{"formula": "WGeSi", "sg": "I4mm", "case": "-1.5% biaxial strain in the (001) plane", "xc": "DFT-PBEsol", "density of states within about 0.2 eV of the Fermi energy [states/eV per atom]": 0.179, "average Fermi velocity [10⁵ m/s]": 5.055, "strain energy [meV atom⁻¹]": 10.14, "average of the two in-plane principal stresses (tension taken as positive) [GPa]": -7.657}
{"formula": "hexagonal TaWSe4", "sg": "P-6m2", "case": "under biaxial strain of +0.5% in the (0001) plane", "xc": "PBE+D3(BJ)", "density of states within about 0.2 eV of the Fermi energy [states/eV per atom]": 0.417, "strain energy [meV atom⁻¹]": 0.586, "average of the two in-plane principal stresses (tension taken as positive) [GPa]": 1.077}
{"formula": "rhombohedral Sn5C4Ge", "sg": "R3m", "xc": "r2SCAN+rVV10", "density of states within about 0.2 eV of the Fermi energy [states/eV per atom]": 0.142}
{"formula": "orthorhombic HfTa3Si4", "sg": "Pmmm", "xc": "RPBE", "density of states within about 0.2 eV of the Fermi energy [states/eV per atom]": 0.409}
{"formula": "Ag2Cu2PCl", "sg": "P4mm", "xc": "DFT-r2SCAN", "remark": "doubtful: it relaxed to a cell whose proportions differ from the given one's by over 8%", "density of states within about 0.2 eV of the Fermi energy [states/eV per atom]": 0.129}
{"formula": "BaCaGa4", "sg": "Pmmm", "xc": "DFT-PBEsol", "density of states within about 0.2 eV of the Fermi energy [states/eV per atom]": 0.491}
{"formula": "monoclinic Zr4PtZn", "sg": "C2/m", "xc": "DFT-PBEsol", "density of states within about 0.2 eV of the Fermi energy [states/eV per atom]": 0.700}
{"formula": "La2RuAlO6", "sg": "R-3", "case": "-1.5% uniaxial strain along [0001]", "xc": "DFT-r2SCAN", "density of states within about 0.2 eV of the Fermi energy [states/eV per atom]": 0.425, "DOS spin polarization near E_F [%]": -99.92, "largest atomic spin magnetic moment [μ_B]": 0.740}
{"formula": "orthorhombic CoMoSi4", "sg": "Cmmm", "xc": "DFT-PBEsol", "density of states within about 0.2 eV of the Fermi energy [states/eV per atom]": 0.607, "DOS spin polarization near E_F [%]": 5.37, "shear modulus (VRH average) [GPa]": 80.10, "Hill-averaged Young's modulus [GPa]": 210.8, "largest atomic spin magnetic moment [μ_B]": 0.472}
{"formula": "HfSTe", "case": "atomically thin sheet, with the lattice vectors of ReSTe", "xc": "DFT-PBE", "density of states within about 0.2 eV of the Fermi energy [states/eV per atom]": 1.232}
{"formula": "L12 Pd3Mn", "sg": "Pm-3m", "measured": "Pd3Mn (I4/mmm): ordered moment 4 μB (powder, for Mn, neutron diffraction)", "xc": "DFT-PBEsol", "density of states within about 0.2 eV of the Fermi energy [states/eV per atom]": 1.006, "average Fermi velocity [10⁵ m/s]": 3.224, "DOS spin polarization near E_F [%]": -1.51, "largest atomic spin magnetic moment [μ_B]": 3.722}
{"formula": "NbSe2 (niobium diselenide)", "case": "atomically thin sheet", "xc": "DFT (LDA)", "density of states within about 0.2 eV of the Fermi energy [states/eV per atom]": 0.689}
{"formula": "tetragonal CuGaO2 (copper gallium oxide)", "sg": "P4mm", "xc": "PBE+D3(BJ)", "density of states within about 0.2 eV of the Fermi energy [states/eV per atom]": 0.349, "average Fermi velocity [10⁵ m/s]": 5.290}
{"formula": "monoclinic Zr2WMoN4", "sg": "Cm", "case": "under biaxial strain of +1% in the (001) plane", "xc": "LDA (VWN)", "density of states within about 0.2 eV of the Fermi energy [states/eV per atom]": 0.309}
{"formula": "trigonal AuTlAsCl", "sg": "P3m1", "case": "pressurized to 3 GPa", "xc": "rev-vdW-DF2", "density of states within about 0.2 eV of the Fermi energy [states/eV per atom]": 0.655}
{"formula": "trigonal WMoN2", "sg": "P3m1", "xc": "DFT-PBE", "remark": "doubtful: the average over energy may be far from the value at the Fermi level itself, and can even change the other way", "density of states within about 0.2 eV of the Fermi energy [states/eV per atom]": 0.675}